First-principles data

crystal & space group & case & theory & remark & result & experimental value \\
\hline
WZ indium monophosphide & - & ε_[1$\bar{1}$00] = +0.75%, uniaxial & r2SCAN0 & - & volume 25.4 A^3/atom & unstrained InP (F-43m): volume 25.27 Å³/atom (diffraction) \\
ordered Ga$_{0.25}$Al$_{0.75}$As$_{0.5}$P$_{0.25}$Sb$_{0.25}$ & Pm, monoclinic & - & DFT-PBEsol & - & incompressibility 68 GPa & - \\
BeZn2STe2 & P63mc & +3% biaxial strain in the (11-20) plane, other dimensions held & PET-OMAD-S (machine-learned potential) & without LO-TO splitting & ω$_{max}$(Γ) 532 cm⁻¹ & - \\
AsFCl₂ & Cm & under an applied pressure of 3 GPa & rVV10 & without LO-TO splitting & ω$_{max}$(Γ) 461 cm⁻¹ & - \\
ordered Zr$_{1.5}$Ti$_{0.5}$InC & P3m1, trigonal & - & DFT (LDA) & - & average DOS within approximately ±0.2 eV of the Fermi level 0.300 states/eV per atom & - \\
Ru$_2$ZnAl$_3$ & Cmmm, orthorhombic & - & DFT-PBEsol & - & average DOS within approximately ±0.2 eV of the Fermi level 0.364 states/eV per atom; ħω_p (directional average) 4.600 eV; orientationally averaged ρλ figure of merit 13.64 10⁻¹⁶ Ω m² & - \\
Mn$_5$Fe & P$\bar{6}$2m, hexagonal & shear strain of +1.12% between the [11$\bar{2}$0] and [1$\bar{1}$00] directions & DFT-r2SCAN & without LO-TO splitting & ω$_{max}$(Γ) 293 cm⁻¹ & - \\
Au3Ge & Pm-3m & - & DFT-PBEsol & - & volume 17.3 A^3/atom & - \\
ordered Mg$_{0.8}$Zn$_{0.2}$Se & R$\bar{3}$m, rhombohedral & - & DFT-r2SCAN & - & volume 20.2 A^3/atom & - \\
Pd$_6$Ag$_3$AuSn$_2$ & Cm, monoclinic & - & DFT-PBEsol & - & average DOS within approximately ±0.4 eV of the Fermi level 0.306 states/eV per atom; Hill shear modulus 49.22 GPa; Young's modulus (Voigt–Reuss–Hill average) 133.7 GPa; max. Γ phonon freq. (computed cell) 202.0 cm⁻¹; mixing energy relative to Pd$_3$Ag$_2$Sn and Pd$_3$Au$_2$Sn in the Cmmm structure -3.747 meV/atom; Poisson's ratio (Hill) 0.358 & - \\
PtCdF6 & R-3 & - & DFT-r2SCAN & - & lowest q = 0 optical phonon frequency ν$_{opt}$ (minus sign if imaginary) 118.7 cm⁻¹; average high-frequency dielectric constant 2.831; directionally averaged long-wavelength refractive index 1.683; n$_e$ − n$_o$ 0.043 & - \\
L10 VIr & - & shear strain of +5.4% between the [110] and [001] directions & TPSS & - & average DOS within approximately ±0.2 eV of the Fermi level 1.086 states/eV per atom; mean carrier speed at the Fermi energy 4.408 10⁵ m/s; E(ε) − E(0) 20.74 meV/atom; shear stress τ 8.952 GPa & - \\
ordered Ga$_{0.75}$Al$_{0.25}$As$_{0.5}$Sb$_{0.5}$ & P3m1, trigonal & (11$\bar{2}$0) biaxial strain, ε = -1% & optPBE-vdW & - & lowest q = 0 optical phonon frequency ν$_{opt}$ (minus sign if imaginary) 34.78 cm⁻¹ & - \\
YAgS$_2$ & P$\bar{3}$m1, trigonal & same cell size and shape as YAgSe$_2$ & DFT-HSE06 & - & calculated direct band gap 3.194 eV & - \\
LaLu3O6 & R3 & on the lattice of LaY3O6 & DFT-PBEsol & - & static dielectric constant 21.0 & - \\
CdInAlTe$_4$ & I$\bar{4}$, tetragonal & - & HISS+SOC & - & calculated direct band gap 2.013 eV; harmonic mean of the directional hole effective masses 0.268 mₑ; Hill shear modulus 16.10 GPa; Young's modulus (Voigt–Reuss–Hill average) 40.60 GPa; single-crystal elastic constant C11 42.04 GPa; single-crystal elastic constant C12 17.00 GPa & - \\
CrFeCoGe & F$\bar{4}$3m, cubic & - & DFT-PBEsol & doubtful & average DOS within approximately ±0.2 eV of the Fermi level 1.146 states/eV per atom; mean carrier speed at the Fermi energy 1.458 10⁵ m/s; spin polarisation near the Fermi level 5.09 %; Hill shear modulus 86.91 GPa; Young's modulus (Voigt–Reuss–Hill average) 228.7 GPa; single-crystal elastic constant C11 277.7 GPa & - \\
Ge$_2$N$_2$O & I4/mmm, tetragonal & - & DFT-PBEsol & doubtful: the cell is unstable against strain in DFT & single-crystal elastic constant C11 179.2 GPa; single-crystal elastic constant C12 253.8 GPa; single-crystal elastic constant C13 65.86 GPa; single-crystal elastic constant C33 369.9 GPa; single-crystal elastic constant C44 43.43 GPa & - \\
TaWGeSi$_3$ & P4mm, tetragonal & - & DFT-r2SCAN & - & bulk resistivity at room temperature 15.1 μΩ·cm & - \\
Ti3WPd2 & Cmmm & - & SG4 & - & average DOS within approximately ±0.2 eV of the Fermi level 0.942 states/eV per atom & - \\
ScCu$_2$Ga & P4/mmm, tetragonal & - & TM & - & E$_f$ -0.20 eV/atom & - \\
GeSi5 & I-4m2 & at 3 GPa & DFT-r2SCAN & - & lowest q = 0 optical phonon frequency ν$_{opt}$ (minus sign if imaginary) 112.1 cm⁻¹; directionally averaged lattice thermal conductivity κ$_L$ at 300 K 70.72 W/m·K; lattice thermal conductivity perpendicular to the c axis at 300 K 76.12 W/m·K; average lattice thermal conductivity of the isotopically pure crystal at 300 K 78.57 W/m·K & - \\
TlAl$_3$P$_4$ & P3m1, trigonal & - & GFN1-xTB (tight binding) & - & incompressibility 60 GPa & - \\
Zn$_2$RuGa$_3$ & R$\bar{3}$m, rhombohedral & - & DFT (LDA) & - & volume 15.0 A^3/atom & - \\
Ba2Zn4Bi3P & C222 & +1.5% biaxial strain in the (001) plane & DFT-r2SCAN & - & lowest q = 0 optical phonon frequency ν$_{opt}$ (minus sign if imaginary) 35.49 cm⁻¹ & - \\
MgIrCuGa & F$\bar{4}$3m, cubic & - & DFT-r2SCAN & - & volume 14.0 A^3/atom & - \\
LuRuSn & P4/nmm, tetragonal & - & DFT-HSE06 & - & incompressibility 95 GPa & - \\
BaSrNb4O12 & P2/m & - & DFT-PBEsol & - & electron band mass 0.78 mₑ & - \\
ScInSb$_2$S$_6$ & R3m, rhombohedral & (0001) biaxial strain, ε = -1.5% & rVV10 & - & lowest q = 0 optical phonon frequency ν$_{opt}$ (minus sign if imaginary) 20.27 cm⁻¹ & - \\
SrSnV$_2$O$_8$ & P$\bar{3}$m1, trigonal & (11$\bar{2}$0) biaxial strain, ε = -3% & DFT-HSE06 & - & calculated direct band gap 4.996 eV & - \\
ordered YIn$_{0.5}$Ga$_{0.5}$ & Amm2, orthorhombic & - & DFT-PBEsol & - & incompressibility 68 GPa & - \\
TaNb$_5$C$_3$ & R3, rhombohedral & - & DFT-PBEsol & - & single-crystal elastic constant C33 447.9 GPa; single-crystal elastic constant C44 66.63 GPa; Poisson's ratio (Hill) 0.329; aggregate compressional wave velocity V$_P$ 6.324 km/s; speed of sound (shear waves, polycrystal) 3.195 km/s; Debye temperature from elastic wave velocities 444.8 K & - \\